Simulation summary

HSE gives AgLiCdO₂ (C2/m) a calculated band gap E_g of 1.13 eV.
GGA-PBEsol predicts that RaCaSe2 (R-3m) (on the lattice of RaPbSe2) has a lowest zone-center optical phonon frequency (negative if imaginary) of 73.74 1/cm, an ε_∞ (isotropic average) of 5.617, an isotropically averaged refractive index n(λ → ∞) of 2.370 and a n_e − n_o of 0.030.
HSE predicts that RbIrS₂ (R-3m) (on the lattice of KIrS2) has a calculated band gap E_g of 2.34 eV.
GGA-PBEsol predicts that zinc telluride (P6₄22) (+0.75% uniaxial strain along [0001]) has a cell volume per atom of 25.2 A^3/atom. Measurements on unstrained ZnTe (F-43m) find a volume of 28.22 Å³/atom (diffraction).
r²SCAN gives Ag2VPO6 (C2/m) (+2% biaxial strain in the (010) plane) a cell volume per atom of 12.6 A^3/atom. When unstrained Ag2VPO6 (C2/m) is measured, the volume is 12.33 Å³/atom (diffraction).
PET-OMAD-S (machine-learned potential) gives CdMgPtSb (F-43m) (remark: without LO-TO splitting) a highest phonon wavenumber at q = 0 (without LO–TO splitting) of 196 1/cm.
r²SCAN gives MgZn₂P₂ (P-3m1) (remark: without LO-TO splitting) a highest phonon wavenumber at q = 0 (without LO–TO splitting) of 302 1/cm.
GGA-PBEsol gives Ti₄NbCo₃ (P4/mmm) (remark: without LO-TO splitting) a highest phonon wavenumber at q = 0 (without LO–TO splitting) of 288 1/cm.
HSE06+D3(BJ) predicts that ZrTiGeS₆ (P3m1) (remark: without LO-TO splitting) has a highest phonon wavenumber at q = 0 (without LO–TO splitting) of 416 1/cm.
PET-OMat-S (machine-learned potential) predicts that PdNi₂Ga (P4/mmm) (+1.6% biaxial strain in the (110) plane) has a lowest zone-center optical phonon frequency (negative if imaginary) of 106.1 1/cm.
r2SCAN+D3(BJ) gives KBrF2 (P63/mmc) a cell volume per atom of 23.4 A^3/atom.
GGA-PBEsol gives Ti₄Si₃C (Pm-3m) a K_0 of 140 GPa.
r²SCAN predicts that CaGe₂Ir₂ (I4/mmm) has a mass per unit volume of 10.22 g/cm3, an average distance from each atom to its closest neighbor of 2.638 Å, a unit-cell edge length a of 4.285 Å, a length of lattice vector c of 10.08 Å and an average Ge-site bond length (4 nearest neighbors) of 2.475 Å.
DFT-LDA predicts that Y₂NaAgS₄ (Pm) has a calculated band gap E_g of 1.90 eV.
r2SCAN+SOC predicts that Y₈Si₅C (I-4) has an average DOS within approximately ±0.4 eV of the Fermi level of 0.340 states/eV per atom.
PBEsol on HSE06 bands+SOC predicts that MgZnO2 (P3m1) (+4.5% uniaxial strain along [0001]) has a μ_n (directional avg., T = 300 K) of 221.3 cm2/V·s, a μ_n (∥ stress, 300 K) of 207.4 cm2/V·s and a μ_n (⊥ stress, avg., 300 K) of 228.3 cm2/V·s.
HSE predicts that CoNiAs (P-62m) has a formation energy of -0.05 eV per atom.
GGA-PBEsol gives In₂Ga₂AlP₅ (R3m) a lowest zone-center optical phonon frequency (negative if imaginary) of 42.42 1/cm.
r2SCAN+rVV10 predicts that CoNiGa2 (P4/mmm) has an average DOS within approximately ±0.4 eV of the Fermi level of 0.305 states/eV per atom, a spin polarization near the Fermi level of 8.16 % and a largest on-site spin moment of 1.098 μB.
HSE gives B2 PdCu (-1.5% biaxial strain in the (111) plane, other dimensions held) a calculated band gap E_g of 0.00 eV. In experiments on unstrained PdCu (Pm-3m), the band gap is 0 eV (metallic, no gap).
GGA-PBEsol predicts that Ba₂TiNbO₆ (Fm-3m) (at 2 GPa) has a calculated band gap E_g of 0.00 eV.
GGA-PBEsol gives Zr₂WN₃ (P-3m1) a (ρλ)_ab of 6.564 10⁻¹⁶ Ω m², a c-axis resistivity–mean free path product of 8.358 10⁻¹⁶ Ω m², a Poisson's ratio (Voigt–Reuss–Hill average) of 0.310, a longitudinal acoustic velocity (polycrystalline average) of 6.870 km/s, an aggregate shear-wave velocity V_S of 3.604 km/s and a Debye temperature from elastic constants of 538.1 K.
GGA-PBEsol gives W₃Ge₄Si₂ (C222) a K_0 of 203 GPa.
HSE06+D3(BJ) gives 2H-niobium disulfide (+6.75% shear strain between [1-100] and [0001]) an average DOS within approximately ±0.2 eV of the Fermi level of 0.710 states/eV per atom, an E_strained − E_unstrained of 6.383 meV per atom and a shear stress of 1.435 GPa.